First-principles data

In experiments on unstrained BN (hexagonal, P63/mmc), the band gap is 5.9 eV (direct). According to AM05, w-BN (space group P63mc) (-4.5% uniaxial strain along [11-20]) has a theoretical energy gap of 4.6 eV.
According to r2SCAN meta-GGA, ordered Ta₂Mo₀.₅W₀.₅ (space group Cmmm) has a density ρ of 16.17 g/cm3, an average nearest-neighbor distance ⟨dNN⟩ of 2.734 Å, a lattice constant a of 4.697 Å, a unit-cell edge length b of 13.54 Å, a c-axis lattice parameter of 3.240 Å and a Ta–neighbour distance averaged over the 8 closest atoms of 2.827 Å.
At the PBEsol on HSE06 bands with spin–orbit coupling level, Ge₂Si (space group P-3m1) shows a c-axis electron mobility at 300 K of 826.1 cm²/Vs, an electron mobility perpendicular to the strained plane at 300 K of 826.1 cm²/Vs, a μp at 300 K (isotropic average) of 3904 cm²/Vs, a 300 K ab-plane hole mobility μh of 5298 cm²/Vs, a 300 K hole mobility along the crystallographic c axis of 1117 cm²/Vs and an average μh in the strain plane at 300 K of 5298 cm²/Vs.
When TiN (cubic, Fm-3m) is measured, the formation enthalpy is -1.75 eV/atom (298 K). At the MS-B86bl level, TiN (space group P-6m2) shows a ΔEf of -1.3 eV per atom.
At the GGA-PBEsol level, Hf₃SnO₈ (space group P-43m) shows a volume per atom of 11 Å3/atom.
According to r²SCAN+SOC, Hf₆C (space group P-31m) has a ΔEf of -0.3 eV per atom.
At the SevenNet-0 (machine-learned potential) level, CsScS₂O₈ (space group P-3m1) shows a volume per atom of 18 Å3/atom.
According to DFT-LDA, Ga2TeS (space group P-3m1) (remark: without LO-TO splitting) has a highest-frequency Γ mode without LO–TO splitting of 318 1/cm.
At the WC level, Au2Ge2BiSb (space group Pm) (+0.5% uniaxial strain along [001]) shows an electronic density of states near the Fermi level (within about 0.2 eV) of 0.457 states/eV per atom.
At the GGA-PBEsol level, ZrTi₂AlB (space group P4/mmm) shows a ΔEf of -0.4 eV per atom.
According to GGA-PBEsol, NaRuF₆ (space group R-3) (-1% (0001) biaxial strain) (remark: doubtful: it relaxed to a cell whose proportions differ from the given one's by over 8%) has a magnetization M of 0.4 Bohr magnetons per atom.
At the MACE-MPA-0 (machine-learned potential) level, TiAgSn (space group P63/mmc) shows a ΔEf of -0.1 eV per atom.
At the r²SCAN+SOC level, Pb₂CGe (space group P3m1) shows a theoretical energy gap of 0.0 eV.
At the LAK level, ordered Mg₀.₅Zn₀.₅Se (space group P3m1) (at a pressure of 4.5 GPa) shows a volume per atom of 23 Å3/atom.
According to GGA-PBEsol, Au₂HgSnTe₄ (space group I-42m) has a ΔEf of -0.1 eV per atom.
At the HSE06 hybrid DFT level, Cd₂HfSnO₆ (space group R3) (remark: doubtful: two programs disagree under PBEsol) shows a c-axis lattice parameter of 14.25 Å.
At the HSE06 hybrid DFT level, La₄Pd₂Zn₂BC (space group I4/mmm) (+2.4% uniaxial deformation along [100]) shows a volume per atom of 24 Å3/atom.
At the r²SCAN+D3(BJ) level, 1T-SiTe2 (space group P-3m1) (+2% uniaxial strain along [11-20]) shows a volume per atom of 28 Å3/atom.
According to rev-vdW-DF2, K₂Li₂HfSe₄ (space group C2/m) has a volume per atom of 24 Å3/atom.
According to GGA-PBEsol, ordered Hf₀.₅Zr₀.₅O₂ (space group P-42₁m) has a ΔEf of -3.5 eV per atom.
At the GGA-PBEsol level, LiCuHgSiS4 (space group I-4) shows a volume per atom of 19 Å3/atom.
According to GGA-PBEsol, ordered Cd₀.₅Hg₀.₅S (space group R3m) (remark: without LO-TO splitting) has a highest-frequency Γ mode without LO–TO splitting of 291 1/cm.
According to r²SCAN+D3(BJ), Hf2SnS4TeSe (space group Cm) (+3.38% shear strain between [100] and [010]) has an electronic density of states near the Fermi level (within about 0.2 eV) of 0.225 states/eV per atom, an elastic strain energy of 2.258 meV/atom and a tangential stress of 0.368 GPa.
Measurements on SiC (24-layer polytype, R3m) at ambient pressure find a volume of 10.37 Å³/atom (diffraction). According to GFN1-xTB (tight binding), SiC (space group Imm2) (at a pressure of 5 GPa) has a volume per atom of 11 Å3/atom.
At the PET-OMat-S (machine-learned potential) level, Ir₂CuPtAl₄ (space group C222) (remark: without LO-TO splitting) shows a highest-frequency Γ mode without LO–TO splitting of 463 1/cm.
At the HSE06 hybrid DFT level, NaLu₂NbO₆ (space group R3) shows a ΔEf of -3.1 eV per atom.
At the r2SCAN meta-GGA level, Sr₂YAuO₆ (space group Fm-3m) (remark: doubtful: two programs disagree under PBEsol) shows a static dielectric constant ε0 of 44.
At the MACE-MPA-0 (machine-learned potential) level, PtCo₂Al (space group I-4m2) shows a volume per atom of 13 Å3/atom.
According to revTPSS, Sn₃Ge₂C (space group I-4m2) (-2% uniaxial deformation along [001]) has an electronic density of states near the Fermi level (within about 0.2 eV) of 0.146 states/eV per atom.
At the PET-OMat-S (machine-learned potential) level, GaAl₂BAs₄ (space group R3m) shows a C44 of 38.63 GPa, a Poisson's ratio (Voigt–Reuss–Hill average) of 0.250, a hardness (Vickers, empirical estimate) of 6.441 GPa, a vL (polycrystal) of 5.485 km/s, a transverse wave speed cT in a polycrystalline solid of 3.168 km/s and an elastic Debye temperature θD of 378.3 K.
At the r2SCAN meta-GGA level, MoSTe (space group F-43m) shows a volume per atom of 23 Å3/atom.
According to r²SCAN+SOC, BaMg₂AuAg (space group Fmm2) has an electronic density of states near the Fermi level (within about 0.4 eV) of 0.500 states/eV per atom.